Simulation summary

Crystal, Symmetry, Functional, Mean atomic volume [Å^3/atom], measured
BiTaO4, No. 36, DFT (r2SCAN), 14, BiTaO4 (Pnna): volume = 13.72 Å³/atom (diffraction)